First-principles data

Formula & Space group & Case & Functional & net spin moment [μB per atom] & observed \\
\hline
BaRhSO$_{6}$ & P312 & [0001], [11$\bar{2}$0] shear strain component = +1.5% & N12 & 0.1 & - \\
Gd$_{3}$SnS & Pm$\bar{3}$m & - & optPBE-vdW & 4.1 & - \\
RhFeNi2O6 & R3 & R3 order with 50% unlike pairs & vdW-DF2 & 0.3 & - \\
Co$_{7}$Al & Fm$\bar{3}$m & -0.8% (001) biaxial strain & v2-sregTM & 1.3 & - \\
YCr$_{2}$Ge$_{2}$ & I4/mmm & lattice fixed to that of YCr$_{2}$Si$_{2}$ & mBEEF & 0.0 & - \\
SiMnSe$_{4}$ & C2/m & +1% (100) biaxial strain & HSE06 & 0.5 & - \\
VIrSi & P$\bar{6}$2m & - & OFR2 & 0.5 & - \\
L12 Fe3Pt & Pm-3m & +1.5% uniaxial strain along [110] & PBEsol & 2.1 & unstrained Fe0.75Pt0.25 (Pm-3m): saturation moment per atom = 2.15 μB \\